ordered In0.75Ga0.25Se (Cm, no. 8), (10-10) biaxial strain, ε∥ = +1%
functional: HSE03
remark: doubtful: the step to a band edge, which was taken from another method's bands, may not hold here
computed widest gap near the Fermi level: 0.580 eV
computed gap between filled and empty levels: 0.580 eV

ordered Ge0.25Si0.75 (Cm, no. 8), Sb on the Si site (site 6 of 9), 1 out of 18
functional: GGA-PBE
computed widest gap near the Fermi level: 0.406 eV
computed gap between filled and empty levels: 0.000 eV

ordered LiCl0.5I0.5 (R-3m, no. 166), neutral I on the Cl site, 28 atoms per supercell
functional: RPBE
computed widest gap near the Fermi level: 3.755 eV
computed gap between filled and empty levels: 3.755 eV

GeSb2S4 (R3m, no. 160), neutral O interstitial, 28 atoms per supercell
functional: rVV10
computed widest gap near the Fermi level: 0.385 eV
computed gap between filled and empty levels: 0.385 eV

InAlO3 (P63/mmc), neutral In vacancy, 30-atom cell
functional: GGA-PBE
computed widest gap near the Fermi level: 2.127 eV
computed gap between filled and empty levels: 0.000 eV

delafossite AgInO2 (R-3m)
functional: r²SCAN
computed widest gap near the Fermi level: 0.709 eV
computed gap between filled and empty levels: 0.709 eV
measured: band gap 1.9 eV (α, delafossite)

RbLaAl2As2 (Pm, no. 6), Sb on the As site (3-fold site), 1 out of 8
functional: HSE06@PBE
computed widest gap near the Fermi level: 0.590 eV
computed gap between filled and empty levels: 0.590 eV

AlN (Fm-3m, no. 225), Ga on the Al site, 1 out of 27
functional: GGA-PBE
computed widest gap near the Fermi level: 4.127 eV
computed gap between filled and empty levels: 4.127 eV
measured: undoped AlN (wurtzite, P63mc): band gap 6.2 eV (300 K, direct)

SrI2 (Pnma, no. 62)
functional: HSE06@PBE
computed widest gap near the Fermi level: 4.712 eV
computed gap between filled and empty levels: 4.712 eV

ZnTe (I-4m2, no. 119), (001) biaxial strain, ε∥ = +1.2%
functional: HSE06@PBE
computed widest gap near the Fermi level: 1.877 eV
computed gap between filled and empty levels: 1.877 eV
measured: unstrained ZnTe (phase not stated): band gap 2.26 eV (300 K, direct; zincblende and wurtzite not distinguished)

MgZnAl4S8 (I-4m2, no. 119)
functional: DFT-LDA
computed widest gap near the Fermi level: 2.295 eV
computed gap between filled and empty levels: 2.295 eV

orthorhombic La2Ti2O7 (Cmc21, no. 36)
functional: r²SCAN
computed widest gap near the Fermi level: 3.280 eV
computed gap between filled and empty levels: 3.280 eV
measured: La2Ti2O7 (P21): optical gap 4.0 eV

C5Si (P3m1, no. 156), N on the C site (site 5 of 5), biaxial ε∥ = +0.75% in (0001) ({111} in cubic indices), 1/45 substitution
functional: PBE+D3(BJ)
computed widest gap near the Fermi level: 0.918 eV
computed gap between filled and empty levels: 0.000 eV

Ga2Al2SbAs3 (C2, no. 5)
functional: GGA-PBEsol
computed widest gap near the Fermi level: 0.306 eV
computed gap between filled and empty levels: 0.306 eV

Bi2Te3 (R-3m, no. 166), neutral Bi on the Te site (6-fold site), 35 atoms per supercell
functional: PBE+D4
computed widest gap near the Fermi level: 0.266 eV
computed gap between filled and empty levels: 0.000 eV
measured: undoped Bi2Te3 (rhombohedral, R-3m): band gap 0.14 eV

GeC (R3m, no. 160)
functional: DFT-LDA
computed widest gap near the Fermi level: 1.952 eV
computed gap between filled and empty levels: 1.952 eV

ordered Cd0.75Zn0.25Te (P-43m, no. 215), neutral Cd on the Zn site, 32 atoms per supercell
functional: HSE06@PBE
computed widest gap near the Fermi level: 1.556 eV
computed gap between filled and empty levels: 1.556 eV

BiSb3Te6 (Cm), neutral Sb vacancy (site 2 of 3), 30-atom cell
functional: r2SCAN+D4
computed widest gap near the Fermi level: 0.408 eV
computed gap between filled and empty levels: 0.000 eV
measured: undoped BiSb3Te6 (alloy, R-3m): band gap 0.17 eV (FTIR absorption edge)

NaCl-type SrO, Ag on the Sr site, 6.25% Ag substitution
functional: DFT-LDA
remark: doubtful
computed widest gap near the Fermi level: 2.688 eV
measured: undoped SrO (Fm-3m): band gap 5.7 eV

Ga5AlN6 (R3), Fe substituting for Ga (site 1 of 3), 10% Fe
functional: DFT-LDA
computed widest gap near the Fermi level: 0.623 eV
computed gap between filled and empty levels: 0.623 eV

ScTaO4 (I-4m2, no. 119)
functional: HSE
computed widest gap near the Fermi level: 4.175 eV
computed gap between filled and empty levels: 4.175 eV

SiO2 (P1), As substituting for O (site 3 of 8), 1 in 16
functional: HSE
remark: doubtful
computed widest gap near the Fermi level: 2.621 eV
measured: undoped SiO2 (phase not stated): band gap 9.0 eV (indirect)

TiSiC2 (R3m, no. 160), Sb on the Si site, at a (0001) biaxial strain of -1% (ordered structure's axes), site fraction 1/16
functional: mBJ
computed widest gap near the Fermi level: 1.800 eV
computed gap between filled and empty levels: 0.000 eV

ordered Hf0.5Zr0.5O2 (P-4m2, no. 115), neutral Zr on the Hf site, 24 atoms per supercell
functional: DFT-LDA
computed widest gap near the Fermi level: 4.087 eV
computed gap between filled and empty levels: 4.087 eV